First-principles data

the study of doping limits (r²SCAN, against HSE06's band edges) gives Zn2Ga2O5 [No. 160] a CBM energy minus n-type Fermi-level pinning energy of 0.03 eV and a Fermi-level limit for hole doping, measured upward from the top of the valence band of 1.95 eV.
r2SCAN predicts that Co2TeO6 [No. 136] has a formation energy of -1.19 eV/atom.
r2SCAN gives Na5Ca7Co4N12 [No. 6] an atomic volume of 14.9 A^3/atom.
r2SCAN predicts that Hf2CuAu2 [No. 139] has a formation energy of -0.43 eV/atom.
r²SCAN+rVV10 predicts that RaAgBiTe3 [No. 63] has a compression modulus of 39 GPa.
r²SCAN+rVV10 gives Cu2MgSiTe4 [No. 7] a ρ of 5.22 g cm⁻³, a decomposition energy (negative if stable) of 37 meV per atom and a cohesive energy per atom of 3.42 eV/atom.
Experimentally, Cu3As (P-3c1) has a volume of 13.48 Å³/atom (diffraction). PBEsol gives Cu3As [No. 194] an atomic volume of 12.6 A^3/atom.
r2SCAN predicts that Nb2FeNiSi2 [No. 26] has a magnetic moment of 0.00 μB/atom.
HSE06 (on a learned potential's structures, which DFT didn't relax again where its forces were small, with any size correction from that potential's own relaxations, and in HSE06's lattice) predicts that rock-salt CoO (ion: O, by: vacancy, directions: 1) (remark: here with no correction for the supercell's size) has an O vacancy migration barrier along the lowest-energy path (HSE06) of 1.63 eV.
PBEsol gives Nb4N5(100) surface [No. 87] a work function φ of 3.82 eV.
r2SCAN predicts that CaPd2Zn4 [No. 136] has an atomic volume of 16.8 A^3/atom.
r²SCAN+rVV10 gives MgHgCd2Se4 [No. 121] a donor level depth EC − ED (hydrogenic model) of 13.6 meV, a donor Bohr radius of 47.8 Å and a static permittivity εs in the screened Coulomb potential of a point charge of 11.1.
r²SCAN+rVV10, from the elastic constants gives MoAs23Te12Se24 [No. 1] a longitudinal sound velocity vl (polycrystalline average) of 3.04 km/s, a polycrystalline shear wave velocity vs of 1.82 km/s and a Debye characteristic temperature from elastic data of 194 K.
r²SCAN+rVV10 gives Ba6Sn7S20 [No. 15] a modulus of rigidity (G) of 18 GPa and a Young's modulus of 46 GPa.
r²SCAN+rVV10 predicts that HgIn4Te3 [No. 13] has a compression modulus of 40 GPa.
r2SCAN predicts that Ca3AgCdAs2Te2 [No. 160] has a compression modulus of 48 GPa.
r²SCAN+rVV10 gives tellurobismuthite (Bi2Te3) a Wulff-averaged surface energy of 0.29 J/m², a largest {hkl} Wulff area fraction of 51 %, a flatness of the equilibrium crystal habit of 2.68, a crystal elongation from the Wulff construction of 1, a particle sphericity from the Wulff construction of 0.80 and an energy of formation of a 5 nm nanocrystal of -0.176 eV/atom.
r2SCAN gives Ho5Tm3Ir2Al2 [No. 216] a modulus of rigidity (G) of 34 GPa and a Young's modulus of 89 GPa.
PBEsol gives MgSeO3·3H2O [No. 198] a magnetic moment of 0.00 μB/atom.
r2SCAN gives interstitial He (He(i)) in Lu2OsAl3 [No. 194] (remark: in a cell of 24 atoms) an interstitial helium binding energy of -2.28 eV and a relaxation volume of one He interstitial of 6.4 Å3.
r2SCAN gives Ba2Ti3O8(100) surface [No. 65] a surface energy γ of 0.95 J/m².
r2SCAN gives Th6Pd16In7 [No. 225] a ρ of 11.09 g cm⁻³, a decomposition energy (negative if stable) of 78 meV per atom, a cohesive energy per atom of 4.81 eV/atom and a N(EF) of 0.61 per eV per atom.
HSE06 predicts that NaBaMg2Cl7 [No. 74] has a calculated Eg of 6.23 eV.
r2SCAN predicts that the (110) surface of Ag3TaTe4 [P-43m] has a surface energy γ of 0.37 J/m².